Simulation summary

Compound & Space group & System & experiment & Method & Remark & Ionization potential [eV] \\
\hline
HgCdTe$_2$(11-20) & P3m1 & 9.2 Å slab & - & HSE06+D4 & - & 5.65 \\
GeSSe & P3m1 & ultrathin sheet, 3-layer stack & - & r²SCAN+D3(BJ) & doubtful & 5.55 \\
Ga$_2$PSb(11-20) & P3m1 & 6.2 Å slab & - & PBE & - & 5.01 \\
LuLaO$_3$ & - & (11-20) slab, ≈8-Å-thick layer with the outermost La substituted by Y, indices in the ordered crystal's lattice basis & - & vdW-DF-cx & - & 4.56 \\
ε-GaSe & - & ultrathin sheet, 1-layer-thick film & GaSe (P-6m2): ionisation energy = 5.4 eV (ultraviolet photoemission in ultrahigh vacuum) & HSE06@PBE & - & 6.28 \\
rh-In$_2$O$_3$(0001) & - & 4.9 Å slab & In2O3 (Ia-3): ionisation energy = 8.15 eV & PBE+D3(BJ) & - & 5.48 \\
tetragonal GeO$_2$(110) & - & 15.6 Å slab & - & r²SCAN+rVV10 & - & 8.18 \\
1T-HfSe$_2$ & P-3m1 & ultrathin sheet, 3-layer stack & - & LDA & - & 5.53 \\
BAs & P6$_3$/mmc & ultrathin sheet, 2-layer stack & - & r²SCAN & - & 5.19 \\
ScInO$_3$(10-10) & P6$_3$/mmc & 9.0 Å slab & - & LDA & - & 6.02 \\
wurtzite HgSe(11-20) & - & 4.3 Å slab & HgSe (F-43m): ionisation energy = 5.8 eV (photoelectric threshold) & PBE & - & 5.41 \\
SiGe & C2/c & (001) surface, 8.3 Å film, hydrogen-capped & - & PBEsol & - & 4.95 \\
ZnHgS$_2$(11-20) & R3m & 5.9 Å slab & - & AM05 & - & 5.60 \\
orthorhombic CrVO4 & Cmcm & (110) surface, 9.3 Å film & - & PBE & - & 4.98 \\
Pb$_2$SO & - & ultrathin sheet & - & PBE & - & 4.13 \\
W$_2$Se$_3$S & Cm & ultrathin sheet, 1-layer-thick film & - & LDA & - & 5.51 \\
cubic BaCl2 & Fm-3m & (111) surface, 17.1 Å film & - & LDA & - & 7.27 \\
α-GeTe(11-20) & - & 4.2 Å slab & - & PBEsol & - & 4.45 \\
SnPb$_3$I$_8$ & P2/m & ultrathin sheet, 1-layer-thick film & - & PBE+D3 & - & 6.05 \\
diamond (C) & - & (111) surface, H-terminated 16.4 Å slab & - & PBE+D2 & - & 3.44 \\
GaInAsSb(11-20) & R3m & 4.4 Å slab & - & PBE & - & 4.99 \\
AlScN$_2$(010) & Pna2$_1$ & 13.7 Å slab & - & PBEsol & - & 4.42 \\
LiSbTe$_2$(100) & P-42$_1$m & 7.3 Å slab & - & HSE06 & - & 5.37 \\
NbCoO$_4$(100) & C2/m & 17.3 Å slab & - & PBEsol+U & doubtful: the cells may differ in a second way, such as a distortion that only some of them made, so their differences needn't come from the stated change & 8.92 \\